Calculated properties

According to PBEsol, a Ta substitutional on Te in rhombohedral WTeO6 (space group #148) (biaxially strained by +1% in the ordered crystal's own (0001) plane, 1 out of 4) (remark: doubtful: the moment doesn't fit the electron count, so bands are partly filled on this k-mesh) has a calculated largest Eg near the Fermi energy of 1.298 eV and a calculated energy separation between the highest filled and lowest empty states of 0.000 eV. According to MEAM (force field), L12 Ni3Pd (space group Pm-3m) has a shear modulus (VRH average) of 78.47 GPa, a Young's modulus E in the Hill approximation of 206.5 GPa, an elastic modulus C11 of 251.8 GPa, an elastic modulus C12 of 154.8 GPa, an elastic modulus C44 of 108.3 GPa and an isotropic Poisson ratio (VRH) of 0.316. At the PBEsol level, hcp Ti(11-20) (8.7 Å thin film) shows a surface energy of 2.07 J/m^2. In the lab, Ti (P63/mmc) shows a mean surface energy of 1.7 J/m². According to rev-vdW-DF2, FeCoP2S6 (space group C2) has a formation energy of -0.33 eV/atom. According to HSE06, a B substitutional in a sheet of C (3.12% B-doped, at an in-plane biaxial strain of +2%) has a calculated energy separation between the highest filled and lowest empty states of 0.000 eV. According to HSE06@PBE, w-AlN(10-10) (5.4 Å thin film) has a CBM depth below vacuum of 2.82 eV. Measurements on AlN (P63mc) find an electron affinity of 1.9 eV. According to PBEsol, Si substituting for Al (site 2 of 2) in InAlN2 (space group P3m1) (1 in 8) has a unit-cell edge length a of 3.305 angstrom, a cell parameter along the c axis of 10.93 angstrom, a doped-site bond distance d_avg, averaged over the 4 nearest neighbours of 1.837 angstrom and a relative variation of the volume per atom of 0.070 %. At the PBE level, orthorhombic In3PAs2(100) (space group #44) (8.5 Å thin film) shows an ionization potential of 4.99 eV. At the PET-OMAD-S (machine-learned potential) level, a freestanding sheet of BiSb3Se2Te2S2 shows a ΔE_mix vs. isostructural 2D BiSb3Se2Te4 and 2D BiSb3Se2S4 of -2.250 meV/atom. At the PBE+D3(BJ) level, the (110) surface of ZnTe (space group F-43m) (4.4 Å film) shows an ionization potential of 5.42 eV. In experiments on it, the ionisation energy is 5.76 eV ((110) face). At the MACE-MPA-0 (machine-learned potential) level, rhombohedral MgZnSnGeO6 (space group #146) shows a formation energy of -1.96 eV/atom. According to PBEsol, a neutral Si vacancy defect (site 1 of 2) in trigonal NbSi2C3 (space group #156) (24-atom host supercell) (remark: doubtful) has a mean density of states in a window of roughly ±0.4 eV centred on EF of 0.394 states/eV per atom. According to vdW-DF-C09, tetragonal Mn2PdNi(110) (space group #123) (6.1 Å thin film) has a WF of 4.47 eV. At the r2SCAN+D3(BJ) level, triclinic In6Al4As8SbP (space group #1) (remark: doubtful: it includes the strain energy of another functional's geometry) shows a formation energy of -0.42 eV/atom. At the PBEsol level, a (001)-oriented film of TiAu2 (about 13 Å thick, with palladium in place of the outermost gold) shows an average nearest-neighbor distance of 2.710 angstrom, a geometric thickness (center to center of the outermost atoms) of 10.96 angstrom and a nearest-neighbour separation between a substitutional atom and the host film of 2.658 angstrom. At the optB88-vdW level, tetragonal ordered Cs0.5Rb0.5H (space group #123) shows an enthalpy of mixing ΔH_mix from the Fm-3m end members RbH and CsH of 14.33 meV/atom. According to PET-OMAD-S (machine-learned potential), rhombohedral ordered Ga0.6Al0.4As (space group #160) has a volume per atom of 22.8 Å^3/atom. According to PBE, the neutral Cu interstitial in orthorhombic Hf2ZrTiO8 (space group #25) (24-atom cell, μi = μi(pure element)) has an E_form of 3.05 eV. According to PBEsol0, tetragonal PbHfO3 (space group #99) has a calculated energy gap of 3.92 eV. Measurements on PbHfO3 (perovskite, Pbam) find a band gap of 3.4 eV (optical measurement). At the PBE+D3 level, a freestanding sheet of rhombohedral Sb2SSeTe (space group #160) (1L) (remark: doubtful) shows an ionization potential of 5.98 eV. At the PBE level, monoclinic Pb6S3SeTe2(100) (space group #12) (19.8 Å thin film) shows a calculated direct band gap of 0.544 eV. According to PBEsol, Ti substituting for Nb in double perovskite Ba2ScNbO6 (space group Fm-3m) (14.3% Ti) has a unit-cell edge length a of 8.178 angstrom, a doped-site bond distance d_avg, averaged over the 6 nearest neighbours of 1.981 angstrom and a relative variation of the volume per atom of -0.322 %. At the PBEsol level, tetragonal K2RbCl3(110) (space group #139) (9.5 Å thin film) shows an ionization potential of 6.14 eV. At the MACE-MPA-0 (machine-learned potential) level, orthorhombic ThFe2CSi(100) (space group #63) (7.7 Å thin film) shows a surface energy of 1.81 J/m^2. At the PBEsol level, wurtzite-derived ZnSiN2(100) (13.1 Å thin film) shows an ionization potential of 5.62 eV. At the PBEsol level, hexagonal MgReN2(11-20) (space group #194) (7.2 Å thin film) shows a WF of 4.25 eV. According to PBE+D3(BJ), a freestanding sheet of monoclinic ordered In0.5Ga0.5Se (space group #12) (3L) has a calculated energy gap of 0.96 eV. According to r²SCAN, the (001) surface of alpha-PbF2 (space group Pnma) (11.5 Å film) has an ionization potential of 6.60 eV. According to PBEsol, tetragonal YInN2(110) (space group #123) (7.2 Å thin film) has an average nearest-neighbor distance of 2.321 angstrom, a separation of the film's two opposite outermost atomic planes of 4.757 angstrom and a minimum interatomic distance of 2.281 angstrom. At the r2SCAN+D4 level, a freestanding sheet of rhombohedral InSbSe3 (space group #160) (2L) (remark: doubtful) shows a CBM depth below vacuum of 5.47 eV. According to PBE+D3, monoclinic CdAuP3 (space group #12) has a mean density of states in a window of roughly ±0.4 eV centred on EF of 0.234 states/eV per atom. According to PBE+rVV10L, rhombohedral ZrSiC2(11-20) (space group #160) (9.9 Å thin film) has a CBM depth below vacuum of 2.93 eV.